Benchmark for CaCd2As2 (P-3m1)

Lattice constant c
- measured: 7.184 Å
- calculated, PBE: 7.228 Å
- calculated, PBEsol: 7.085 Å
- calculated, r2SCAN: 7.199 Å

Lattice constant a
- measured: 4.391 Å
- calculated, PBE: 4.452 Å
- calculated, PBEsol: 4.378 Å
- calculated, r2SCAN: 4.412 Å

Volume
- measured: 23.99 Å³/atom (diffraction)
- calculated, PET-MAD-S 1.6+D3(BJ) (machine-learned potential): 23.64 Å³/atom
- calculated, r2SCAN: 24.22 Å³/atom
- calculated, AFQMC on the volume (with the RPA's size correction and r2SCAN+rVV10's curve): 24.06 Å³/atom
- calculated, PET-OMAD-S+D3(BJ) (machine-learned potential): 22.33 Å³/atom
- calculated, optB88-vdW: 24.94 Å³/atom
- calculated, PET-OMat-S (machine-learned potential): 24.77 Å³/atom
- calculated, LAK: 25.39 Å³/atom
- calculated, PBE+D3(BJ): 23.61 Å³/atom
- calculated, PBEsol: 23.52 Å³/atom
- calculated, HSE06: 24.35 Å³/atom
- calculated, SevenNet-0 (machine-learned potential): 25.01 Å³/atom
- calculated, PBE: 24.81 Å³/atom
- calculated, LDA: 22.56 Å³/atom
- calculated, r2SCAN+rVV10: 23.83 Å³/atom

Density
- measured: 5.74 g/cm³ (CaAl2Si2 type, X-ray density, X-ray diffraction)
- calculated, PBEsol: 5.857 g/cm³
- calculated, r2SCAN+rVV10: 5.78 g/cm³
- calculated, HSEsol: 5.86 g/cm³
- calculated, PBE: 5.552 g/cm³
- calculated, HSE06: 5.66 g/cm³
- calculated, r2SCAN: 5.69 g/cm³